PbHgSSe [R3m], at 3 GPa; HSE06@PBE; theoretical energy gap: 0.9 eV
La$_2$NiSnO$_6$ [P2$_1$/c], ε$_{biax}$ = +0.5% in the (001) plane; MACE-MPA-0 (machine-learned potential); volume: 13 Å^3/atom
RbFeCl3 [P63/mmc], +1% biaxial strain in the (0001) plane; r2SCAN; volume: 26 Å^3/atom
AlN [Fm$\bar{3}$m], ε$_{biax}$ = +2% in the (111) plane; HSE06@PBE; theoretical direct band gap: 6.328 eV [experiment: AlN (F-43m): smallest direct gap = 5.93 eV (film, spectroscopic ellipsometry)]
CaHfO$_2$F$_2$ [R3m]; SevenNet-l3i5 (machine-learned potential); volume: 12 Å^3/atom
SrCuOS [Pmmm]; SevenNet-0 (machine-learned potential); E$_f$: -1.2 eV per atom
Sr$_3$MnIrO$_6$ [R$\bar{3}$c]; r2SCAN; max. atomic spin moment m$_s$: 4.320 μB
MoWN2 [P-3m1]; r2SCAN; theoretical energy gap: 0.0 eV
Ga$_2$CS [P3m1]; PET-OMAD-S (machine-learned potential); softest optical mode frequency at q = 0 (negative if unstable): 104.2 cm^-1
Fe2CoNi [Pmmm], +1% biaxial strain in the (001) plane; EAM (force field); strain energy per atom: 1.966 meV/atom; avg. in-plane stress (+ = tension): 2.725 GPa
Ge3N4 [P31c]; PBE; softest optical mode frequency at q = 0 (negative if unstable): 112.0 cm^-1
scheelite-type CaMoO4 [I41/a], -0.5% biaxial strain in the (001) plane; r2SCAN; strain along the (001) plane normal: 0.387 %
AlB2N3 [Fmm2], at 0.5 GPa; rev-vdW-DF2 (remark: doubtful); direction-averaged hole mass m$_h$ (harmonic mean): 1.005 m₀
TaWAl$_6$ [P$\bar{6}$m2]; PET-OMat-S (machine-learned potential); volume: 16 Å^3/atom
ZrBr$_4$ [P2/c], ε$_{biax}$ = +1.5% in the (001) plane; GLLB-SC (remark: doubtful); direction-averaged hole mass m$_h$ (harmonic mean): 1.301 m₀
β-ZrNI; r²SCAN+rVV10; volume: 21 Å^3/atom
Cu$_4$SnP$_4$ [P$\bar{4}$3m]; r2SCAN; E$_f$: 0.1 eV per atom
Ag3NbS4 [P-43m]; r2SCAN; volume: 28 Å^3/atom
Ag$_4$OI$_2$ [I4/mmm]; PBEsol; volume: 21 Å^3/atom
Al$_{12}$As$_9$SbP$_2$ [Pm]; HSEsol; theoretical energy gap: 1.9 eV
Sn2Ge5Si [P3m1], -1.6% biaxial strain in the (0001) plane; PBEsol; lattice parameter a: 4.075 Å; lattice constant c: 13.72 Å; density ρ: 5.290 g cm⁻³; average nearest-neighbor distance ⟨d$_{NN}$⟩: 2.478 Å; d$_{min}$(Ge–first shell): 2.418 Å; longest Ge–X distance (X = first-shell neighbor): 2.645 Å
C15 MgZn$_2$ [Fd$\bar{3}$m]; PBEsol; volume: 16 Å^3/atom [experiment: MgZn2 (P63/mmc): volume = 16.23 Å³/atom (diffraction)]
Ni$_7$Ru [Fm$\bar{3}$m]; PBEsol; volume: 11 Å^3/atom
Ti$_2$C [Fd$\bar{3}$m]; r2SCAN; E$_f$: -0.8 eV per atom
TaWTe$_8$ [P422]; r2SCAN; volume: 30 Å^3/atom
Al2Pt [I4/mcm]; PBEsol; D(E) averaged from about 0.4 eV below to about 0.4 eV above E$_F$: 0.390 states/eV per atom
VMn$_2$O$_6$ [Cmce]; PBE+U; E$_f$: -1.8 eV per atom
YSc$_2$AlN$_4$ [C2/m]; PET-MAD-S 1.6 (machine-learned potential); softest optical mode frequency at q = 0 (negative if unstable): 28.75 cm^-1
Cu3VSeS3 [R3m]; MS2; theoretical direct band gap: 1.539 eV
tetragonal BaFe$_2$As$_2$, ε$_{biax}$ = -0.5% in the (001) plane; PBE (remark: doubtful); D(E) averaged from about 0.2 eV below to about 0.2 eV above E$_F$: 0.674 states/eV per atom; strain energy per atom: 0.415 meV/atom; avg. in-plane stress (+ = tension): -0.603 GPa
La$_2$YScO$_6$ [P3m1]; MACE-MPA-0 (machine-learned potential); E$_f$: -3.5 eV per atom
Sr$_2$VSnS$_6$ [P$\bar{3}$m1], under 6 GPa pressure; LAK (remark: doubtful: so small a gap may close between the k-points); theoretical energy gap: 0.1 eV